Simulation summary

According to DFT (PBE), AlGaZnO4 [R3m] (-1.5% uniaxial strain along [11-20]) has an electron effective mass of 0.26 m_0.

At the optB88-vdW level, Sc2InAl2N5 [I4/mmm] shows an electron effective mass of 0.29 m_0.

At the DFT (PBEsol) level, K2CuAs [Cmcm] (at 4.5 GPa) shows an electron effective mass of 0.33 m_0.

According to LAK, strontium scandium niobium oxide (Sr2ScNbO6) [#87] (+3% [100] uniaxial strain, lateral dimensions fixed) (remark: doubtful: the result may have an error that comes from the set-up or the analysis) has an electron effective mass of 0.83 m_0.

At the DFT (PBEsol) level, lithium barium tantalum oxide (Li2BaTa2O7) [#139] shows an electron effective mass of 0.42 m_0.

At the r2SCAN meta-GGA level, HfZrTi2O8 [C222] (+3% uniaxial strain along [010]) (remark: doubtful) shows an electron effective mass of 0.89 m_0.

According to r2SCAN meta-GGA, zincblende gallium monoarsenide has an electron effective mass of 0.05 m_0. When it is measured, the electron mass is 0.067 m_e (zinc blende, 0 K).

According to DFT (PBE), TiO2 (titanium(IV) oxide) [#152] (under uniaxial strain of -0.5% in the [11-20] direction) has an electron effective mass of 1.19 m_0. In the lab, unstrained TiO2 (anatase, I41/amd) shows an electron mass of 1 m_e (smallest effective mass, slightly oxygen-deficient).

According to r2SCAN+rVV10, ordered GeS0.25Se0.5Te0.25 [#8] has an electron effective mass of 0.25 m_0.

According to r2SCAN meta-GGA, barium tin sulfide (BaSnS2) [#14] (+2% [010] uniaxial strain, lateral dimensions fixed) has an electron effective mass of 0.58 m_0.

According to DFT-LDA, barium strontium niobium oxide (Ba3SrNb2O9) [#164] (+3% biaxial strain parallel to (0001)) has an electron effective mass of 0.68 m_0.

At the r2SCAN meta-GGA level, strontium bismuth oxide (SrBiO3) [#14] (+1.5% biaxial strain parallel to (001)) shows an electron effective mass of 0.36 m_0.

At the rev-vdW-DF2 level, lead tin iodide (PbSnI4) [#166] (+1% biaxial strain parallel to (0001)) shows an electron effective mass of 0.34 m_0.

At the mBJ level, cesium bismuth oxide (CsBiO2) [#166] shows an electron effective mass of 0.41 m_0.

According to DFT (PBE), ordered Mg0.75Hg0.25O [#65] has an electron effective mass of 0.21 m_0.

According to DFT (PBE), ordered Sn0.75Ge0.25O2 [#12] has an electron effective mass of 0.16 m_0.

At the optB86b-vdW level, a sheet of WMoSe4 shows an electron effective mass of 0.46 m_0.

At the DFT (PBE) level, h-boron nitride (+3.38% [11-20]/[1-100] shear strain) shows an electron effective mass of 0.52 m_0.

At the DFT (PBEsol) level, yttrium scandium gallium nitride (YSc2Ga3N6) [#5] (+1% biaxial strain parallel to (010)) shows an electron effective mass of 0.46 m_0.

According to vdW-DF, CdZn5SeTe5 [P3m1] (+0.8% biaxial strain in the (11-20) plane) has an electron effective mass of 0.10 m_0.

At the r2SCAN meta-GGA level, Lu2TaNbO8 [Immm] (+2.4% uniaxial strain along [001]) (remark: doubtful) shows an electron effective mass of 1.08 m_0.

According to WC, Cd3SeTe2 [Imm2] (-1.5% biaxial strain in the (010) plane) has an electron effective mass of 0.05 m_0.

At the GLLB-SC level, lithium carbide (LiC) [#71] (+3% biaxial strain parallel to (010)) (remark: doubtful: the differences between the cells may be largely numerical noise or rounding) shows an electron effective mass of 0.74 m_0.

At the DFT-LDA level, a sheet of GaTe (+0.5% biaxial strain in its plane) shows an electron effective mass of 0.28 m_0.

At the PBE+D3(BJ) level, GaS [R3m] (on the lattice of GaSe) shows an electron effective mass of 0.18 m_0.

According to AM05, ordered In0.4Ga0.6P [#160] has an electron effective mass of 0.12 m_0.

At the DFT (PBEsol) level, ordered Hf0.25Zr0.75O2 [#25] (-3% biaxial strain parallel to (001)) shows an electron effective mass of 0.86 m_0.

At the r2SCAN meta-GGA level, zincblende gallium(III) antimonide shows an electron effective mass of 0.02 m_0. When it is measured, the electron mass is 0.042 m_e.

According to GLLB-SC, double perovskite Ba2ZnMoO6 has an electron effective mass of 1.96 m_0.

According to DFT (PBE), beta-dizinc pyrophosphate [#12] (3 GPa) has an electron effective mass of 0.42 m_0.

At the GLLB-SC level, ordered Mg0.75Cd0.25O [#221] shows an electron effective mass of 0.32 m_0.

At the DFT (PBEsol) level, GaSc3O6 [R3] shows an electron effective mass of 1.74 m_0.